Simulation summary

When a monoclinic MgY$_2$Te$_4$(0 0 1) slab [C2/m] (13.1 Å thick) is calculated with hybrid DFT (HSE06), the computed smallest direct gap is 0.710 eV.
When a (100)-oriented slab of HgTlCl (roughly 9 angstroms thick, using the ordered phase's crystallographic axes) is calculated with SCAN+rVV10, the computed smallest direct gap is 2.179 eV.
We ran hybrid DFT (HSE06) on the (001) surface of InP [P42/mnm] (6.2 Å film) and found that its computed smallest direct gap is 1.133 eV. In experiments on bulk InP (sphalerite, F-43m), the band gap is 1.35 eV (at Γ).
When a (001) film of GeTe2 (about 12 Å thick, with Se for the outermost Te) is calculated with hybrid DFT (HSE06), the computed smallest direct gap is 0.918 eV.
When tetragonal AuTlS$_2$ [P4/mbm] is calculated with HISS+SOC, the computed smallest direct gap is 1.658 eV and the hole mass (harmonic mean over directions) is 0.477 m_e.
When a (0 0 1) slab of monoclinic ZrO$_2$ (zirconia) [C2/m] (13.0 Å thick) is calculated with HISS+SOC, the computed smallest direct gap is 6.613 eV. As measured, bulk ZrO2 (monoclinic, P21/c) has a smallest direct gap of 5.3 eV (electron energy loss spectroscopy).
When the (100) surface of Tl2TiO3 [Pnma] (18.9 Å film) is calculated with DFT (PBEsol) (remark: doubtful: the cells may differ in a second way, such as a distortion that only some of them made, so their differences needn't come from the stated change), the computed smallest direct gap is 2.164 eV.
When InGaAs2 [I-42d] is calculated with HSEsol, the computed smallest direct gap is 0.661 eV. As measured, Ga0.5In0.5As (alloy, F-43m) has a band gap of 0.72 eV (polycrystal, 300 K, direct, n = 5e16 to 2.5e18 cm-3, photoconductivity).